First-principles data

Bi3Hf11Cs (P-3m1, No. 164) / r²SCAN+rVV10 / volume 26.5 Å^3/atom
BaSrLa6Sc4Mg4Ge8H6 (P4mm) / r2SCAN meta-GGA / volume 21.1 Å^3/atom
Zn6Au2Rh6Te (P-4m2, No. 115) / r2SCAN meta-GGA / volume 15.2 Å^3/atom
Zr9Ta3Pd32Al14 (P4mm) / r2SCAN meta-GGA / volume 15.9 Å^3/atom
Zr8RbCl8 (R-3m, No. 166) / r²SCAN+rVV10 / volume 26.2 Å^3/atom
Zr3Mg2CaN6 (Fddd, No. 70) / r2SCAN meta-GGA / volume 12.0 Å^3/atom
LaNa3O3 (R-3, No. 148) / r²SCAN+rVV10 / volume 15.4 Å^3/atom
SiS2 (P42/nmc) / DFT (PBEsol) / volume 21.3 Å^3/atom; vs measured: SiS2 (I-42d): volume = 21.34 Å³/atom (diffraction)
Ba2WO2N2 (C2/m) / r2SCAN meta-GGA / volume 18.8 Å^3/atom
Zn7Cd4Mg4GeSe16 (P1, No. 1) / HSEsol / volume 24.7 Å^3/atom
NiAcGe (P4/nmm, No. 129) / DFT (PBEsol) / volume 21.8 Å^3/atom
NiAgF3 (Cmcm, No. 63) / r2SCAN meta-GGA / volume 12.0 Å^3/atom
MgZrN2 (P3m1) / r2SCAN meta-GGA / volume 12.7 Å^3/atom
Ag3F5 (C2/m, No. 12) / r2SCAN meta-GGA / volume 14.9 Å^3/atom
K2SnCl4·H2O (Pnma, No. 62) / r²SCAN+rVV10 / volume 21.9 Å^3/atom; vs measured: volume = 22.12 Å³/atom (100 K, diffraction)
GaTaO4 (C2/m) / r2SCAN meta-GGA / volume 12.4 Å^3/atom
VPdCuO6 (P21212, No. 18) / r2SCAN meta-GGA / volume 9.9 Å^3/atom
AlV4S8 (R3m) / r2SCAN meta-GGA / volume 17.6 Å^3/atom
Mo2NbO6 (P42/mnm, No. 136) / r²SCAN+rVV10 / volume 11.4 Å^3/atom
Rh2ZnTe (I4/mmm) / r2SCAN meta-GGA / volume 15.6 Å^3/atom
Os2Re2ZrY (Cmc21, No. 36) / r2SCAN meta-GGA / volume 17.6 Å^3/atom
BaHfGe3O9 (P-6c2) / r2SCAN meta-GGA / volume 15.6 Å^3/atom
CoCl2 (cobalt chloride) (P42/nmc, No. 137) / r²SCAN+U+rVV10 / volume 23.7 Å^3/atom; vs measured: CoCl2 (R-3m): volume = 21.09 Å³/atom (diffraction)
Ga3Ni3Ge2 (R3m, No. 160) / r2SCAN meta-GGA / volume 14.2 Å^3/atom
ordered Sr0.5Ca0.5NiBN (P4/nmm, No. 129) / r²SCAN+rVV10 / volume 12.3 Å^3/atom
VLa2LiO6 (R-3, No. 148) / HSE06 hybrid DFT / volume 11.5 Å^3/atom
InSc15Fe7SrS32 (R3m, No. 160) / r2SCAN meta-GGA / volume 21.3 Å^3/atom
Al8Ni4Fe3 (Pm-3m, No. 221) / r2SCAN meta-GGA / volume 12.5 Å^3/atom
DySbO3 (Pnma) / r2SCAN meta-GGA / volume 14.7 Å^3/atom
Cu3KS2 (R-3m, No. 166) / r2SCAN meta-GGA / volume 19.2 Å^3/atom; vs measured: Cu3KS2 (C2/m): volume = 18.23 Å³/atom (diffraction)
Ag2MgGeO4 (P2/m) / r2SCAN meta-GGA / volume 11.9 Å^3/atom
HfScLi3O5 (Cm, No. 8) / r2SCAN meta-GGA / volume 10.2 Å^3/atom